Calculated properties

According to vdW-DF3-opt2, Fe$_7$C$_3$ (Pnma, #62) has a cell length a of 4.484 Å, a lattice constant b of 6.801 Å and a c-axis length of 11.636 Å. In the lab, Fe7C3 (Pnma) shows a = 4.537, b = 6.892, c = 11.913 Å (diffraction, on the paper's own axes). At the hybrid DFT (HSE06) level, orthorhombic BeSiN$_2$ (Pna2$_1$, #33) shows a formation energy from the elements of -1.31 eV per atom. According to r2SCAN+D4, L12 Cu3Au (Pm-3m) has an average volume per atom of 12.9 Å³/atom. When it is measured, the volume is 13.08 Å³/atom (diffraction). At the rVV10 level, L12 Al$_3$U shows a cell length a of 4.287 Å. Measurements on it find a = 4.29 Å (AuCu3 type, given as U-U distance). According to PBE+D3, Ba2B6O9(OH)4 (P21) has a formation energy from the elements of -2.32 eV per atom. According to DFT-LDA, PtPb (P63/mmc) has a formation energy from the elements of -0.23 eV per atom. Measurements on it find a formation enthalpy of -69.39 kJ/mol (high-temperature direct synthesis calorimetry). At the HSEsol level, VInO$_4$ (Cmcm, #63) shows an orientation-averaged shear modulus G of 47.5 GPa, a polycrystalline Young's modulus E of 122 GPa, a Poisson's ratio of a randomly oriented polycrystal of 0.282, a second-order elastic constant C$_{11}$ of 228 GPa, a second-order elastic constant C$_{12}$ of 74.2 GPa and a second-order elastic constant C$_{13}$ of 82.9 GPa. At the vdW-DF2 level, Td-WTe$_2$ shows a m$_{spin}$(W) of 0.00 μ_B. At the r2SCANh level, Al$_2$Gd (Fd$\bar{3}$m, #227) shows a second-order elastic constant C$_{33}$ of 182 GPa, a second-order elastic constant C$_{44}$ of 70.1 GPa and a second-order elastic constant C$_{66}$ of 70.1 GPa. In the lab, it shows a C44 of 64.61 GPa (4 K, measured elastic constants). According to hybrid DFT (HSE06), Zr$_2$La$_2$O$_7$ pyrochlore has an average volume per atom of 14.2 Å³/atom. As measured, it has a volume of 14.35 Å³/atom (diffraction). According to hybrid DFT (HSE06), CsBiGeS4 (P21/c) has a computed minimum direct band gap of 3.05 eV. At the revTPSS level, Al2W3O12 (Pbcn) shows a computed band-gap energy of 4.61 eV. At the revTPSS level, β-MnB shows a formation energy from the elements of -0.58 eV per atom. In the lab, it shows a formation enthalpy of -75.3 kJ/mol (orthorhombic, 298.15 K). At the PBE0 level, orthorhombic CrB shows a m$_{spin}$(Cr) of 1.33 μ_B. According to OFR2, half-Heusler CoHfSb has a bulk modulus of 157 GPa. At the DFT (PBEsol) level, UAs$_2$ (P4/nmm, #129) shows an average volume per atom of 20.2 Å³/atom. Experimentally, it has a volume of 21.15 Å³/atom (diffraction).